* pyrite-type NiSe2 (space group Pa-3): vdW-DF3-opt2 spin moment of Ni 0.00 μB
* hcp thulium (space group P6$_3$/mmc): vdW-DF2 (remark: 4f moments left out) spin moment of Tm 0.00 μB; vs observed: ordered moment = 7 μB (hexagonal, for Tm, neutron diffraction)
* cadmium tetraphosphide (space group P2$_1$/c): PBE+D3 calculated band gap 0.26 eV; vs observed: optical gap = 1.0 eV (monoclinic, polycrystal, 300 K, optical absorption edge)
* cubic hafnium(IV) nitride (space group I$\bar{4}$3d): PBE+D3 bulk modulus 237 GPa; vs observed: bulk modulus = 227 GPa (cubic (c-Hf3N4))
* Zr-Sn compound Zr$_5$Sn$_3$ (space group P6$_3$/mcm): r²SCAN lattice constant a 8.524 Å; vs observed: a = 8.46, c = 5.78 Å (D8_8 type, single crystal, X-ray diffraction)
* K$_2$Mn(SO$_4$)$_2$·2H$_2$O (space group P$\bar{1}$), structure optimized with r2SCAN+U: LC-ωPBE calculated least direct gap 11.68 eV
* cubic uranium dioxide: r²SCAN+U spin moment of U 1.70 μB; vs observed: ordered moment = 1.82 μB (for U, neutron diffraction)
* B2 ZrCo (space group Pm-3m): r²SCAN+D3 spin moment of Zr 0.20 μB, spin moment of Co 1.47 μB
* potassium silver indium selenide (K$_2$AgIn$_3$Se$_6$) (space group C2/c): r²SCAN+D4 volume 30.2 Å³/atom; vs observed: volume = 29.69 Å³/atom (293 K, diffraction)
* Rh2Si (space group Pnma): r²SCAN+D4 lattice constant a 5.419 Å, lattice constant b 3.912 Å, lattice constant c 7.354 Å; vs observed: a = 5.41, b = 3.93, c = 7.38 Å (X-ray diffraction, on the paper's own axes)
* zircon-type ytterbium orthovanadate: vdW-DF3-opt2 lattice constant a 7.063 Å, lattice constant c 6.248 Å; vs observed: a = 7.043, c = 6.247 Å
* Pb4(BO3)2(SO4) (space group P21/c), on the r2SCAN structure: r²SCAN0 calculated least direct gap 5.38 eV; vs observed: band gap = 4.03 eV (monoclinic)